Computed values

AM05 predicts that tetragonal La$_3$FeIn (space group P4mm, No. 99) has a V/N of 28.1 Å³/atom. AM05 gives cubic AgPdAl$_2$ (space group Fm-3m, No. 225) a V/N of 14.8 Å³/atom. optB88-vdW predicts that tetragonal InGa$_2$AlP$_4$ (space group P-42m, No. 111) has a V/N of 22.3 Å³/atom. CHGNet 0.3.0 (machine-learned potential) gives orthorhombic Sc$_2$GaN$_3$ (space group Immm, No. 71) (biaxial ε$_∥$ = +2.4%, (001) plane) a V/N of 11.2 Å³/atom. r2SCAN predicts that rhombohedral LaPtAuIn (space group R3m, No. 160) has a V/N of 23.2 Å³/atom. OFR2 gives hexagonal NbS (space group P-6m2, No. 187) a V/N of 15.4 Å³/atom. When NbS (P-6m2) is measured, the volume is 15.55 Å³/atom (diffraction). HSE06 predicts that YZn2Ge (space group P4/mmm) (+1.6% biaxial strain in the (001) plane) has a V/N of 19.4 Å³/atom. r2SCAN gives tetragonal B$_2$PAs (space group I-42d, No. 122) (biaxial ε$_∥$ = +0.8%, (100) plane) a V/N of 12.8 Å³/atom. BEEF-vdW predicts that orthorhombic BaSnZnSb$_2$ (space group Cmc2$_1$, No. 36) (3 GPa) has a V/N of 29.9 Å³/atom. PBEsol gives orthorhombic K$_2$NaBr$_3$ (space group Immm, No. 71) a V/N of 32.1 Å³/atom. SevenNet-0 (machine-learned potential) gives trigonal ordered InP$_{0.25}$Sb$_{0.75}$ (space group P3m1, No. 156) a V/N of 34.0 Å³/atom. LDA gives ZrO2 (space group P42/nmc) a V/N of 10.8 Å³/atom. Measurements on it find a volume of 11.16 Å³/atom (diffraction). HSE06 gives orthorhombic W$_2$Nb (space group Cmcm, No. 63) (biaxial ε$_∥$ = +1.2%, (100) plane) a V/N of 16.6 Å³/atom. MACE-MPA-0 (machine-learned potential) predicts that cubic BaAsO$_3$ (space group Fm-3m, No. 225) has a V/N of 13.7 Å³/atom. PBEsol predicts that Heusler ScPd$_2$Sn (uniaxially strained by +2% along [001]) has a V/N of 17.1 Å³/atom. In experiments on unstrained ScPd2Sn (Fm-3m), the volume is 17.19 Å³/atom (diffraction). optPBE-vdW predicts that hexagonal RbAlPH (space group P6$_3$mc, No. 186) has a V/N of 22.1 Å³/atom. rSCAN predicts that cubic AuIn$_2$ (space group Fm-3m, No. 225) has a V/N of 23.9 Å³/atom. Experiment gives it a volume of 22.91 Å³/atom (diffraction). LDA predicts that AlB2-type MgB$_2$ (space group P6/mmm, No. 191) has a V/N of 9.2 Å³/atom. In experiments on it, the volume is 9.68 Å³/atom (diffraction). r2SCAN gives trigonal SrCaCu$_2$Ga$_2$ (space group P-3m1, No. 164) a V/N of 22.0 Å³/atom. optB88-vdW gives Ag2ZnGeSeTe3 (space group Cm) a V/N of 30.6 Å³/atom. HSE06 gives tetragonal CdZnSi$_2$As$_4$ (space group I-4, No. 82) (biaxial ε$_∥$ = +2%, (100) plane) a V/N of 23.3 Å³/atom. PET-OMAD-S (machine-learned potential) gives orthorhombic GaAlAsSb (space group Pmm2, No. 25) a V/N of 25.7 Å³/atom. LDA gives AlB2-type ScB$_2$ a V/N of 9.6 Å³/atom. Experiment gives ScB2 (P6/mmm) a volume of 10.08 Å³/atom (diffraction). optB88-vdW predicts that tetragonal Mg$_2$Y (space group I4/mmm, No. 139) has a V/N of 26.3 Å³/atom. In the lab, Mg2Y (P63/mmc) shows a volume of 25.47 Å³/atom (diffraction). HSE06 predicts that C11b Cr$_2$Al (space group I4/mmm, No. 139) (uniaxially strained by +1% along [100]) has a V/N of 12.3 Å³/atom. r2SCAN predicts that monoclinic K$_2$YInO$_4$ (space group P2/m, No. 10) has a V/N of 15.3 Å³/atom. HISS predicts that TaCuNi (space group P63/mmc) has a V/N of 13.3 Å³/atom. SevenNet-l3i5 (machine-learned potential) gives tetragonal LaZr$_2$Zn (space group P4/mmm, No. 123) a V/N of 24.2 Å³/atom. LDA gives trigonal Cs$_3$ClBr$_2$ (space group P-3m1, No. 164) a V/N of 41.2 Å³/atom. PBEsol gives Mn2CoSn (space group F-43m) (+2.4% uniaxial strain along [111]) (remark: doubtful) a V/N of 13.1 Å³/atom. r2SCAN+rVV10 gives tetragonal MgScNi (space group I4mm, No. 107) a V/N of 17.7 Å³/atom. LDA predicts that hexagonal Ta$_2$SiC (space group P6$_3$/mmc, No. 194) has a V/N of 13.3 Å³/atom.